DFT results

With r²SCAN+rVV10, we obtain for TaTiN (space group #156) a formation energy per atom of -1.3 eV atom⁻¹.
Calculations on RhBaSb₂ (space group #63) with r²SCAN+rVV10 yield a ρ of 7.44 g cm⁻³, an energy relative to competing phases of -10 meV atom⁻¹, a cohesive energy of 4.30 eV atom⁻¹ and a density of states at the Fermi level of 0.43 per eV per atom.
With HSE06, we obtain for In₈RhP₇F₄₈ (space group #1) a theoretical E_g of 1.9 eV.
With r²SCAN+rVV10, we obtain for α-Zn₃P₂ a formation energy per atom of -0.3 eV atom⁻¹. Experimentally, it has a formation enthalpy of -160 kJ/mol (298 K, thermochemical tables).
With G0W0 from r²SCAN (with r²SCAN's spin-orbit coupling added), we obtain for Sr2AlNbO6 (space group Fm-3m) a theoretical spin-orbit-corrected G0W0 minimum direct gap of 5.06 eV and a lowest direct bandgap relative to the fundamental bandgap (one-shot GW with spin-orbit interaction) of 0.00 eV.
Calculations on Pb (space group #225) with PBEsol yield a ρ of 11.44 g cm⁻³, an energy relative to competing phases of 0 meV atom⁻¹ and a density of states at the Fermi level of 0.50 per eV per atom. Experimentally, it has a density of 11.342 g/cm³ (fcc, from unit cell).
Calculations on Zn₂GeON₂ (space group #186) with r²SCAN yield a shear modulus of 82 GPa and a tensile modulus of 213 GPa.
With r²SCAN, we obtain for the AlIr₃Y₃(130) surface (space group #63) an electron work function of 3.5 eV.